Simulation summary

- B1 CaO: DFT (PBE) longitudinal sound velocity 7.86 km s⁻¹, transverse sound velocity vt 4.74 km s⁻¹, Debye temperature TD 646 K [expt.: longitudinal speed of sound = 7.945 km/s (lime, polycrystal, 298 K, 98% dense, ultrasonic interferometry), transverse speed of sound = 4.812 km/s (lime, polycrystal, 298 K, 98% dense, ultrasonic interferometry), Debye temperature = 671 K (300 K, from elastic constants)]
- CrC6O6 [#62]: SCAN heat of formation -0.77 eV atom⁻¹
- rock-salt LiBr, on the r2SCAN structure: r2SCANh calculated bandgap 6.49 eV [expt.: band gap = 7.6 eV (rock salt, mostly low-temperature values)]
- beta-MnS: AM05 zone-center TO phonon frequency 303 cm⁻¹
- perovskite KTaO3: HSEsol volume 12.4 A^3/atom [expt.: volume = 12.69 Å³/atom (298 K, diffraction)]
- Cs2TlAgBr6 [#225]: HSE06 hybrid DFT volume 35.0 A^3/atom
- scheelite LiYF4: DFT (PBEsol) elastic constant C33 164 GPa, elastic constant C44 38.7 GPa, elastic constant C66 21.9 GPa [expt.: C33 = 156 GPa (ultrasonic), C44 = 40.9 GPa (tetragonal, single crystal, 298 K), C66 = 17.7 GPa (ultrasonic)]
- barite (BaSO4): RPBE heat of formation -2.07 eV atom⁻¹ [expt.: formation enthalpy = -1465 kJ/mol (barite, 298 K)]
- SbAs [R3m]: optB86b-vdW a 4.082 Å, unit cell dimension c 10.835 Å [expt.: a = 4.066, c = 10.889 Å (single crystal, 295 K, single-crystal X-ray diffraction)]
- BaSnS2 [#14]: BLYP (remark: it relaxed far from the starting structure) a 6.390 Å, unit cell dimension b 13.045 Å, unit cell dimension c 6.464 Å, β 91.14 degrees [expt.: a = 6.092, b = 12.162, c = 6.246 Å (monoclinic, P21/c setting, powder XRD, on the paper's own axes)]
- zinc-blende CuBr: DFT (PBEsol) elastic constant C33 64.2 GPa, elastic constant C44 19.0 GPa, elastic constant C66 19.0 GPa [expt.: C44 = 14.7 GPa]
- orthorhombic Ag2CrO4: HSEsol a 10.007 Å, unit cell dimension b 6.881 Å, unit cell dimension c 5.514 Å [expt.: a = 10.065, b = 7.013, c = 5.538 Å (powder X-ray diffraction, on the paper's own axes)]